Simulation summary

We ran GGA-PBEsol on Nb₂TiVSe₈ (niobium titanium vanadium selenide) [C2/m] (+1.5% biaxial strain parallel to (001)) and found that its magnetization M is 0.18 μB/atom.
We ran r²SCAN on GePb₄C [P3m1] and found that its DOS within ~0.2 eV of E_F is 0.399 states/eV per atom.
We ran GGA-PBEsol on PbSnSe₂ (lead tin selenide) [R3̄m] and found that its lattice parameter a is 4.260 Å, its lattice parameter c is 20.89 Å, its ρ is 7.343 g/cc, its nearest-neighbor distance averaged over all atoms is 2.997 Å, its shortest bond length from Pb to its first coordination sphere is 3.047 Å and its longest Pb bond length in the first coordination shell is 3.047 Å.
We ran DFT-LDA on MoWS₂Se₂ [P6̄m2] and found that its computed E_g is 0.58 eV. Measurements on MoWS2Se2 (alloy, P63/mmc) find an optical gap of 1.74 eV (nanostructure, UV-Vis absorbance).
We ran GGA-PBEsol on rocksalt AgCl (+4.5% shear deformation between [001] and [110]) and found that its frequency of the lowest Γ-point optical mode (negative values denote imaginary frequencies) is 109.2 cm⁻¹, its direction-averaged optical dielectric constant is 5.479 and its long-wavelength index of refraction (isotropic average) is 2.341. Measurements on unstrained AgCl (Fm-3m) find an electronic permittivity of 3.97 (low temperature) and a refractive index of 1.9803 (at 10000 nm, 297.05 K).
We ran r²SCAN+D3(BJ)-ATM on Zn₂SeS [P3m1] (uniaxial strain ε = +1% along [112̄0]) and found that its computed E_g is 2.07 eV.
When fluorite MgF2 [Fm-3m] (-3% uniaxial strain along [110]) is calculated with vdW-DF-cx (remark: without LO-TO splitting), the maximum zone-center phonon frequency (no LO-TO splitting) is 401 cm⁻¹. Experimentally, unstrained MgF2 (P42/mnm) has a highest zone-centre phonon of 515 cm⁻¹ (polarized Raman scattering at room temperature).
We ran GGA-PBEsol on hcp Cd and found that its bulk modulus K is 57 GPa. As measured, Cd (P63/mmc) has a bulk modulus of 44.8 GPa (isothermal, piston-cylinder compression).
We ran PET-MAD-S 1.6 (machine-learned potential) on Al₄AsPSb₂ [Pm] and found that its volume per atom is 25.3 Å³ per atom.
When Co₃Au₃Sn₂ intermetallic [R3m] (at 4 GPa) is calculated with DFT-LDA, the computed E_g is 0.00 eV.
When SnGe (tin germanide) [Pmna] (+0.5% biaxial strain parallel to (001)) is calculated with r²SCAN, the DOS within ~0.2 eV of E_F is 0.068 states/eV per atom, the strain energy is 0.304 meV atom⁻¹ and the mean in-plane stress σ_∥ (positive = tensile) is 0.448 GPa.
When GeSc₂S₄ [I4̄m2] is calculated with GGA-PBE (remark: doubtful), the direction-averaged optical dielectric constant is 13.05 and the long-wavelength index of refraction (isotropic average) is 3.613.
When Ti₂Hf₃Nb₂C₇ (titanium hafnium niobium carbide) [Imm2] (+0.75% biaxial strain parallel to (001)) is calculated with GGA-PBEsol, the lattice parameter a is 3.190 Å, the b-axis length is 4.515 Å, the lattice parameter c is 22.03 Å, the ρ is 9.429 g/cc, the nearest-neighbor distance averaged over all atoms is 2.222 Å and the shortest bond length from C to its first coordination sphere is 2.170 Å.
We ran SevenNet-l3i5 (machine-learned potential) on alpha-cristobalite SiO₂ and found that its volume per atom is 15.4 Å³ per atom. When it is measured, the volume is 14.36 Å³/atom (301 K, diffraction).
When ScNbFe₄ intermetallic [P6̄m2] (at 5 GPa) is calculated with GGA-PBE, the lattice parameter a is 4.823 Å, the lattice parameter c is 7.850 Å, the ρ is 7.587 g/cc, the nearest-neighbor distance averaged over all atoms is 2.531 Å, the shortest bond length from Fe to its first coordination sphere is 2.379 Å and the longest Fe bond length in the first coordination shell is 2.443 Å.
When Mg2STe [P3m1] (+1% biaxial strain in the (0001) plane) is calculated with GGA-PBEsol (remark: without LO-TO splitting), the maximum zone-center phonon frequency (no LO-TO splitting) is 359 cm⁻¹.
We ran GGA-PBEsol on Nb₂Cd₃P₄ (niobium cadmium phosphide) [P4̄3m] and found that its DOS within ~0.2 eV of E_F is 0.663 states/eV per atom.
When SnHfSi₂O₈ [I4̄m2] (+3% biaxial strain parallel to (110)) is calculated with GGA-PBE, the lattice parameter a is 6.615 Å, the lattice parameter c is 6.248 Å, the ρ is 5.860 g/cc, the nearest-neighbor distance averaged over all atoms is 1.744 Å, the shortest bond length from Sn to its first coordination sphere is 2.137 Å and the longest Sn bond length in the first coordination shell is 2.349 Å.
When 4H-ZnS [P6₃mc] (+3% biaxial strain parallel to (0001)) is calculated with GGA-PBE, the directionally averaged hole effective mass (harmonic mean) is 0.393 m0, the strain energy is 14.93 meV atom⁻¹ and the mean in-plane stress σ_∥ (positive = tensile) is 3.923 GPa. As measured, unstrained ZnS (phase not stated) has a hole mass of 0.58 m_e.
When MgSr₂TeO₆ [C2/m] is calculated with GGA-PBEsol, the lattice parameter a is 9.686 Å, the b-axis length is 5.591 Å, the lattice parameter c is 5.637 Å, the ρ is 5.652 g/cc, the nearest-neighbor distance averaged over all atoms is 2.064 Å and the lattice angle β of the conventional cell is 125.4 degrees.
When MoAg [Cmmm] (+2.4% biaxial strain in the (010) plane, other dimensions held) is calculated with LAK, the computed E_g is 0.00 eV.
When Be₄Se₃S₅ [P1] is calculated with DFT-LDA, the electron effective mass is 0.41 m0.
We ran PET-OMAD-S+D3(BJ) (machine-learned potential) on GaB5N4P2 [Cm] (at 2 GPa) and found that its volume per atom is 11.3 Å³ per atom.
We ran GGA-PBE on cubic Lu₂O₃ and found that its volume per atom is 14.3 Å³ per atom. When Lu2O3 (Ia-3) is measured, the volume is 14.04 Å³/atom (diffraction).
When Co₂SeS [P6̄m2] is calculated with PET-OMat-S (machine-learned potential), the elastic stiffness c44 is 20.88 GPa, the ν (Hill average) is 0.360, the longitudinal sound velocity v_l (polycrystalline) is 4.731 km s⁻¹, the shear sound speed (polycrystalline) is 2.215 km s⁻¹ and the Debye temperature from elastic constants is 310.3 K.
When Mg3Zn5O8 [Pm] is calculated with GGA-PBEsol, the computed minimum direct band gap is 1.427 eV.
We ran GGA-PBE on cubic NbN and found that its DOS within ~0.2 eV of E_F is 0.499 states/eV per atom, its Hill shear modulus is 129.9 GPa, its E_VRH is 341.4 GPa, its elastic stiffness c11 is 643.6 GPa, its elastic stiffness c12 is 136.8 GPa and its elastic stiffness c44 is 80.22 GPa. As measured, it has a shear modulus of 165 GPa (Voigt average of elastic constants measured by neutron scattering), a Young's modulus of 400 GPa (sound velocity), a C11 of 608 GPa (295 K, neutron scattering), a C12 of 134 GPa (295 K, neutron scattering) and a C44 of 117 GPa (295 K, neutron scattering).
When Ta₃O₇F [Cmmm] is calculated with HSE06@PBE, the computed E_g is 4.06 eV.
We ran GGA-PBE on Pb3ZrHf2O9 [P4/mmm] and found that its computed E_g is 2.44 eV.
We ran GGA-PBEsol on antiperovskite SnSc₃C and found that its DOS within ~0.2 eV of E_F is 0.486 states/eV per atom.
When Ta₃WC₄ (tantalum tungsten carbide) [R3̄m] is calculated with GGA-PBEsol, the E_f is -0.45 eV per atom.
We ran optB88-vdW on a sheet of SnSSe (-1.2% uniaxial strain along a shortest lattice vector) and found that its directionally averaged hole effective mass (harmonic mean) is 0.374 m0, its strain energy is 1.181 meV atom⁻¹ and its σ_2D (uniaxial, tensile positive) is -0.761 N/m.